Simulation summary

rVV10 gives In2CdF4 (I4/mmm) (remark: without LO-TO splitting) an ω_max(Γ) of 349 cm⁻¹.
r2SCAN meta-GGA predicts that V2HfN3 (P-6m2) has a phonon-limited basal-plane resistivity at 300 K of 31.39 micro-ohm cm, a phonon-limited electrical resistivity ρc at 300 K of 246.8 micro-ohm cm, an electron-phonon coupling parameter of 0.328 and a mean free path of electrons at 300 K of 5.133 nm.
HSE06 hybrid DFT predicts that FeSi2 (Fm-3m) (under biaxial strain of +3.6% in the (001) plane, other dimensions fixed) has an average DOS within approximately ±0.2 eV of the Fermi level of 0.694 states/eV per atom, a ⟨vF⟩ of 5.323 10⁵ m/s, a total energy per atom referenced to zero strain of 38.08 meV atom⁻¹ and an average of the two in-plane principal stresses (tension taken as positive) of 12.28 GPa.
HSE06 hybrid DFT gives stannite-type ZnCu2GeS4 a mean atomic volume of 19 Å3/atom.
SCAN+rVV10 gives SnGe3O6 (R3) (at 1.5 GPa) a mean atomic volume of 14 Å3/atom.
HSE06 hybrid DFT gives PdAu (P-6m2) (remark: doubtful: it includes the strain energy of another functional's geometry) a formation enthalpy of -0.1 eV per atom.
HSE06 hybrid DFT gives Al2AuAgLa8 (I4/mmm) (under +4.5% shear between [100] and [001]) a calculated energy band gap of 0.0 eV.
r2SCAN meta-GGA predicts that ZrBaAsPO8 (Cm) (under biaxial strain of -2.4% in the (001) plane, other dimensions fixed) (remark: without LO-TO splitting) has an ω_max(Γ) of 1161 cm⁻¹.
Measurements on CdO (Fm-3m) find a volume of 12.94 Å³/atom (diffraction). HSE06 hybrid DFT gives CdO (P3m1) a mean atomic volume of 16 Å3/atom.
r2SCAN+SOC gives SrCa2Bi2 (P-3m1) a hole conductivity effective mass (directional harmonic mean) of 0.282 m_0.
Experiment gives Na2O (Fm-3m) a formation enthalpy of -415.2 kJ/mol (298 K). optB88-vdW predicts that Na2O (Pnma) has a formation enthalpy of -1.5 eV per atom.
optB88-vdW gives Hf2CN4 (P-3m1) a formation enthalpy of -1.5 eV per atom.
EAM (force field) predicts that CuAg2Co (P4/mmm) has a lowest q = 0 optical phonon frequency ν_opt (minus sign if imaginary) of 92.29 cm⁻¹.
Measurements on Ga0.5In0.5Sb (alloy, F-43m) find a band gap of 0.43 eV. HSE06 hybrid DFT predicts that CuAu-ordered InGaSb2 (P-4m2) (1 + 1 superlattice) has a calculated energy band gap of 0.3 eV.
PET-OMAD-S (machine-learned potential) predicts that RhMo (P4/mmm) has a Debye temperature ΘD from the average sound velocity of 478.3 K.
PET-OMAD-S (machine-learned potential) predicts that Hf6CNO (P312) (-3% uniaxial strain along [1-100]) has a lowest q = 0 optical phonon frequency ν_opt (minus sign if imaginary) of 94.43 cm⁻¹.
GAM gives AlCuPt2 (I4/mmm) a mean atomic volume of 14 Å3/atom.
GGA-PBEsol predicts that ZrKRb2OF5 (I4mm) has a lowest q = 0 optical phonon frequency ν_opt (minus sign if imaginary) of -72.56 cm⁻¹, a mean clamped-ion dielectric constant of 2.272, a long-wavelength refractive index n∞ averaged over polarisation directions of 1.507 and an optical birefringence (extraordinary minus ordinary) of 0.050.
Measurements on MgGeN2 (Pna21) find a band gap of 4.28 eV (film, optical transmittance). DFT-LDA gives MgGeN2 (R3m) (+2% biaxial strain in the (10-10) plane) (remark: doubtful: the gap is so narrow that the bands may be crossed or inverted) a calculated smallest direct gap of 0.092 eV.
GGA-PBEsol predicts that RhPtO2 (R-3m) has a mean atomic volume of 12 Å3/atom.
r2SCAN meta-GGA predicts that RuMnW2 (Fm-3m) has a density of 15.05 g/cc, a mean nearest-neighbour distance of 2.657 Å, a lattice parameter a of 6.137 Å and a mean distance between the tungsten site and the 8 closest atoms of 2.657 Å.
DFT-LDA gives MoTiSe2Te2 (P2/m) (on the lattice of HfTiSe2Te2) an average DOS within approximately ±0.2 eV of the Fermi level of 0.978 states/eV per atom and a maximum local spin moment of 0.000 μB.
MACE-MPA-0 (machine-learned potential) gives CdCu2GeSe3Te (Cm) ([010] axis strained uniaxially by +1%) a total energy per atom referenced to zero strain of 0.392 meV atom⁻¹ and a longitudinal stress in uniaxial tension (+) or compression (−) of 0.496 GPa.
MACE-MPA-0 (machine-learned potential) gives Ti6Ga2N (I4/mmm) (remark: doubtful) a mean atomic volume of 15 Å3/atom.